NiAl [R-3m, no. 166]; r²SCAN; c13: 90.80 GPa; c33: 362.8 GPa; c44: 70.46 GPa; Voigt-Reuss-Hill Poisson ratio ν_VRH: 0.310; polycrystalline longitudinal sound velocity: 6.588 km s⁻¹; polycrystalline transverse sound velocity: 3.458 km s⁻¹ [lab value: NiAl (Pm-3m): Poisson's ratio = 0.318 (ultrasonic pulse-echo)]
Ca₃TeO₆ [R-3, no. 148]; PBEsol; atomic volume: 13 A^3/atom
WAs [Cmcm]; r²SCAN; θD from elastic constants: 341.4 K
SnSi3 [Pmmn]; HSEsol; calculated Eg (direct): 0.894 eV
HfTa5C3Ge3 [P3m1]; PBEsol; atomic volume: 17 A^3/atom
Y₃Cd₂Al₇ [R-3m, no. 166]; HSE06; near-Fermi-level density of states (DOS, window half-width ≈ 0.4 eV): 0.278 states/eV per atom
RuF₂Cl₂ [Cmmm, no. 65], on the lattice of RuF2Br2; LDA; largest atomic spin magnetic moment: 0.949 μB
CaSbS₃ [R-3, no. 148]; rev-vdW-DF2; electron band mass: 0.84 m_e
PtSe₂ [Pnnm, no. 58]; HSE06; near-Fermi-level density of states (DOS, window half-width ≈ 0.2 eV): 0.333 states/eV per atom
CdZnPbO₄ [P2/m, no. 10]; r²SCAN; median energy of optical transitions: 6.085 eV
RhPd3 [Pmmn]; LDA; magnetic moment: 0.2 μ_B/atom
CClN [I4mm, no. 107], at 1.5 GPa; DD-PBE0; calculated energy gap: 8.9 eV
La₂ScAg [I4/mmm, no. 139]; r²SCAN; near-Fermi-level density of states (DOS, window half-width ≈ 0.2 eV): 1.068 states/eV per atom
Ta₂CoB₂ [Immm, no. 71]; PBEsol; near-Fermi-level density of states (DOS, window half-width ≈ 0.2 eV): 0.542 states/eV per atom
Mn₃Fe₇Co₂Pd₂ [P4mm, no. 99], on the lattice of Mn3Fe7Pt2Pd2; HISS; near-Fermi-level density of states (DOS, window half-width ≈ 0.4 eV): 0.350 states/eV per atom; spin polarization around the Fermi energy: -44.08 %; largest atomic spin magnetic moment: 3.872 μB
HfInTe2 [R-3m]; PBEsol; atomic volume: 31 A^3/atom